Task: estimate the SCAN result for wulfenite (MoPbO₄) (I4₁/a).
Answer: atomic volume 14.8 Å^3/atom
Experimentally, it has a volume of 14.90 Å³/atom (diffraction).

Task: estimate the DFT-PBE result for cubic BaF₂ (Fm3̄m).
Answer: K_0 54 GPa
When it is measured, the bulk modulus is 58.1 GPa (298 K, ultrasonic pulse superposition).

Q: What does DFT-r2SCAN give for perovskite ZrBaS₃ (Pnma)?
A: The static relative permittivity is 75.2.
Experimentally, ZrBaS3 (Pnma) has a static permittivity of 80 (distorted perovskite (GdFeO3 type), single crystal, impedance spectroscopy).

Task: estimate the revPBE result for SrC₂-I.
Answer: enthalpy of formation 0.00 eV per atom
In the lab, it shows a formation enthalpy of -84.5 kJ/mol, or -0.292 eV/atom (tetragonal, 298 K).

Task: estimate the r²SCAN+D4 result for Zr₂La₂O₇ pyrochlore.
Answer: K_0 171 GPa
When it is measured, the bulk modulus is 168 GPa (powder, synchrotron XRD in a diamond anvil cell).

Task: estimate the r²SCAN+rVV10 result for double perovskite WNiBa₂O₆.
Answer: v_L 5.74 km s⁻¹, shear wave velocity 3.20 km s⁻¹ and T_Debye 450 K

Task: estimate the revTPSS result for Cr₃B₄ (Immm).
Answer: a 2.923 Å, b 2.887 Å and c-axis lattice parameter 12.948 Å
Measurements on it find a = 2.952, b = 2.986, c = 13.02 Å (diffraction, on the paper's own axes).

Task: estimate the revPBE result for NiLiPO₄ (Pnma) (remark: the highest of several in any direction).
Answer: zone-center LO phonon frequency 1093 1/cm